DFT results

compound & space group & case & method & remark & volume [Å³ per atom] & measured \\
\hline
CsTlBr$_{2}$ & R$\bar{3}$m, no. 166 & - & r2SCAN+rVV10+SOC & - & 40.9 & - \\
Mn$_{3}$FeNi$_{2}$ & P4/mmm, no. 123 & - & SevenNet-l3i5 (machine-learned potential) & doubtful: it relaxed to a cell whose proportions differ from the given one's by over 8% & 11.5 & - \\
Hg$_{4}$SeTe$_{3}$ & Amm2, no. 38 & - & DFT (r2SCAN) & - & 34.0 & - \\
TaNi & Cmcm, no. 63 & - & PET-OMat-S (machine-learned potential) & - & 14.5 & - \\
Ti$_{3}$RhMnCo & I4/mmm, no. 139 & - & hybrid DFT (HSE06) & doubtful & 13.7 & - \\
V2Ru3Zn & P4/mmm & - & r2SCAN+rVV10 & - & 13.3 & - \\
MgPd$_{3}$Au$_{2}$ & P$\bar{3}$m1, no. 164 & - & EAM (force field) & - & 16.6 & - \\
KLu$_{2}$FeO$_{6}$ & R$\bar{3}$, no. 148 & - & HISS & - & 13.5 & - \\
HfSn$_{2}$GeO$_{8}$ & Cmm2, no. 35 & - & DFT-LDA & - & 11.2 & - \\
Ta$_{4}$GaC$_{2}$P & P$\bar{6}$m2, no. 187 & - & LAK & - & 14.2 & - \\
CaZn$_{2}$WO$_{6}$ & R3, no. 146 & - & r2SCAN+D3(BJ) & - & 11.8 & - \\
SrPbFeNbO$_{6}$ & F$\bar{4}$3m, no. 216 & - & hybrid DFT (HSE06) & not the ground state; doubtful: two programs disagree under PBEsol & 12.6 & - \\
AgAu$_{2}$Al & P6$_{3}$/mmc, no. 194 & - & DFT (PBEsol) & - & 17.5 & - \\
Pb$_{2}$MgSSe$_{2}$ & Imm2, no. 44 & uniaxial [100] strain of +0.75% & PET-OMat-S (machine-learned potential) & - & 26.1 & - \\
RuO2 & P42/mnm & +1.5% biaxial strain in the (110) plane & DFT (PBEsol) & - & 10.5 & unstrained RuO2 (P42/mnm): volume = 10.46 Å³/atom (diffraction) \\
PtCo$_{2}$Pd & P4mm, no. 99 & - & DFT (PBEsol) & - & 12.8 & - \\
ScAlN$_{2}$ & P$\bar{4}$m2, no. 115 & P = 2 GPa & PET-MAD-S 1.6 (machine-learned potential) & - & 12.2 & - \\
Zn2LaPtGa & I4mm & - & rVV10 & - & 20.5 & - \\
2H-WSe$_{2}$ & - & P = 4.5 GPa & r2SCAN+rVV10 & - & 19.3 & WSe2 (P63/mmc) at ambient pressure: volume = 20.15 Å³/atom (diffraction) \\
WSTe & F$\bar{4}$3m, no. 216 & - & DFT (PBEsol) & - & 21.8 & - \\
Ba$_{3}$Se & R$\bar{3}$m, no. 166 & - & vdW-DF3-opt2 & - & 50.6 & - \\
CdHgZn$_{2}$S$_{4}$ & Cm, no. 8 & - & DFT-LDA & - & 21.5 & - \\
Ti2Si & P4/nmm & - & DFT (r2SCAN) & - & 15.7 & - \\
ScAgTe$_{2}$ & P$\bar{4}$m2, no. 115 & - & r2SCAN+D3(BJ) & - & 31.0 & - \\